DFT results

vdW-DF3-opt2 predicts that Li2PbGeS4 in I-42m has a calculated band gap Eg of 2.13 eV. Measurements on Li2PbGeS4 (I-42m) find a band gap of 2.41 eV.
HSE06+D3(BJ) predicts that monoclinic Ga2Sb2Te5Se in Cm (in the Ga2Al2Te5Se lattice) has a calculated band gap Eg of 0.70 eV.
HISS predicts that rhombohedral NiPtGe2Si2 in R-3m (+2.4% strain along the [0001] axis, no transverse cell relaxation) has a calculated band gap Eg of 0.00 eV.
HSE06 predicts that Na2AuPO4 in I-42m has a calculated band gap Eg of 1.98 eV.
revTPSS gives orthorhombic NiRuW2 in Pmm2 (uniaxial strain ε = +1% along [001]) a calculated band gap Eg of 0.00 eV.
HSE06 predicts that AlB2P3 in P3m1 (at 12 GPa) has a calculated band gap Eg of 0.21 eV.
HSE06 gives trigonal AlHfZrC in P-3m1 a calculated band gap Eg of 0.00 eV.
r2SCAN gives cubic Cu2LaMg in Fm-3m (+3.6% (111) biaxial strain) a calculated band gap Eg of 0.00 eV.
HSE06 gives triclinic Ag2TlCsBr3Cl in P1 a calculated band gap Eg of 3.87 eV.
HSEsol gives tetragonal AgPd3Fe2 in P4/mmm a calculated band gap Eg of 0.00 eV.
HISS predicts that Zr4GeSi in I422 (-4.5% biaxial strain in the (100) plane) has a calculated band gap Eg of 0.00 eV.
r2SCAN gives hexagonal Ag5Sr in P6/mmm (+1.5% (11-20) biaxial strain) a calculated band gap Eg of 0.00 eV.
optB86b-vdW+U predicts that tetragonal GaMg2CsSe4 in I-42m has a calculated band gap Eg of 1.21 eV.
HISS+SOC predicts that trigonal Sn2CdSe2Te in P3m1 (+3% (0001) biaxial strain) has a calculated band gap Eg of 0.52 eV.
DD-r2SCANH predicts that Cd2SSe in P3m1 has a calculated band gap Eg of 1.95 eV.
LDA predicts that YGa3N4 in R3m has a calculated band gap Eg of 1.51 eV.